{"formula": "Ti2WC2Si", "sg": "P3m1", "xc": "PET-MAD-S 1.6 (machine-learned potential)", "isotropic shear modulus μ (Hill approximation) [GPa]": 115.4, "Young's modulus (Voigt–Reuss–Hill average) [GPa]": 288.0, "C11 [GPa]": 303.5, "C12 [GPa]": 102.1, "C13 [GPa]": 145.6, "C33 [GPa]": 327.4}
{"formula": "ScZr3C", "sg": "Pm-3m", "xc": "SOGGA11", "remark": "without LO-TO splitting", "highest optical phonon frequency at Γ [cm^-1]": 464}
{"formula": "Ba2HgP2", "sg": "I4/mmm", "xc": "SOGGA", "C44 [GPa]": 0.69, "Poisson's ratio (Voigt–Reuss–Hill average)": 0.346}
{"formula": "KVCl6", "sg": "R-3", "xc": "DFT (r2SCAN)", "remark": "doubtful", "static εr": 15.4}
{"formula": "Sr2AuAs", "sg": "Fm-3m", "xc": "DFT (r2SCAN)", "volume per atom [Å^3/atom]": 27.6}
{"formula": "TaAu5", "sg": "C2/m", "case": "pressure: 12 GPa", "xc": "rev-vdW-DF2", "electronic density of states near the Fermi level (within about 0.2 eV) [states/eV per atom]": 0.439}
{"formula": "Ta3Ge4Si2", "sg": "C222", "xc": "hybrid DFT (HSE06)", "remark": "doubtful: it includes the strain energy of another functional's geometry", "formation energy from the elements [eV atom⁻¹]": -0.35}
{"formula": "HfTiMnCo", "sg": "P4mm", "xc": "DFT-PBEsol", "C13 [GPa]": 111.2, "C33 [GPa]": 342.4, "C44 [GPa]": 54.25, "Poisson's ratio (Voigt–Reuss–Hill average)": 0.327, "longitudinal sound speed in the polycrystalline material [km/s]": 5.292, "transverse elastic wave velocity in the polycrystal [km/s]": 2.683}
{"formula": "KNaNb2O6", "sg": "Pm", "case": "biaxial ε∥ = -2.25%, (001) plane", "xc": "DFT (r2SCAN)", "volume per atom [Å^3/atom]": 12.6}
{"formula": "ZnInAlTe4", "sg": "I-4", "xc": "optB88-vdW", "hole effective mass (harmonic mean over directions) [m_e]": 0.231, "isotropic shear modulus μ (Hill approximation) [GPa]": 17.48, "Young's modulus (Voigt–Reuss–Hill average) [GPa]": 43.81, "C11 [GPa]": 43.67, "C12 [GPa]": 17.90}
{"formula": "In2Ga2NSb3", "sg": "Pmm2", "xc": "hybrid DFT (HSE06)", "volume per atom [Å^3/atom]": 26.2}
{"formula": "Au3Pd", "sg": "P63/mmc", "xc": "PBEsol+DMFT", "calculated E_gap [eV]": 0.00}
{"formula": "hexagonal FeGe", "case": "biaxial ε∥ = -1.5%, (10-10) plane", "xc": "DFT (LDA)", "net magnetization [Bohr magnetons per atom]": 0.71, "measured": "unstrained FeGe (B20, P213): saturation moment per atom 0.5 μB (bulk, field-saturated helimagnet)"}
{"formula": "InGaS2Te", "sg": "Cc", "xc": "hybrid DFT (HSE06)", "isotropic shear modulus μ (Hill approximation) [GPa]": 13.64, "Young's modulus (Voigt–Reuss–Hill average) [GPa]": 34.08, "highest zone-center phonon frequency of the computed cell [cm^-1]": 387.2, "ΔH_mix relative to Ga2S2Te (Cc) and In2S2Te (Cc) [meV per atom]": 8.620, "Poisson's ratio (Voigt–Reuss–Hill average)": 0.250, "longitudinal sound speed in the polycrystalline material [km/s]": 3.092}
{"formula": "TlNbO3", "sg": "R3m", "xc": "DFT (r2SCAN)", "calculated E_gap [eV]": 1.77}
{"formula": "TiHg2Cu3", "sg": "P-3m1", "xc": "hybrid DFT (HSE06)", "calculated E_gap [eV]": 0.00}
{"formula": "W5Ru3", "sg": "P-4m2", "xc": "hybrid DFT (HSE06)", "volume per atom [Å^3/atom]": 15.0}
{"formula": "CsPbGaCl6", "sg": "P312", "xc": "r2SCAN+SOC", "volume per atom [Å^3/atom]": 35.3}
{"formula": "In2Ga2AsP2Sb", "sg": "P2", "case": "+2% biaxial strain in the (100) plane", "xc": "DFT (r2SCAN)", "lowest zone-center optical phonon frequency (negative if imaginary) [cm^-1]": 59.23}
{"formula": "L12 CoPd3", "xc": "r2SCAN+SOC", "net magnetization [Bohr magnetons per atom]": 0.82, "measured": "CoPd3 (alloy, Fm-3m): saturation moment per atom 0.85 μB (magnetic induction)"}
{"formula": "HfVGe", "sg": "P4/nmm", "xc": "HSE12", "electronic density of states near the Fermi level (within about 0.4 eV) [states/eV per atom]": 0.285}
{"formula": "HfSnSe2Te2", "sg": "Pm", "xc": "DFT (r2SCAN)", "electronic density of states near the Fermi level (within about 0.2 eV) [states/eV per atom]": 0.213}
{"formula": "NbV2CN2", "sg": "Amm2", "case": "on the lattice of NbMo2CN2", "xc": "DFT (r2SCAN)", "average nearest-neighbor distance [Å]": 2.183, "average V-site bond length (6 nearest neighbors) [Å]": 2.189}
{"formula": "η-Ti3N2", "xc": "DFT (LDA)", "volume per atom [Å^3/atom]": 10.7}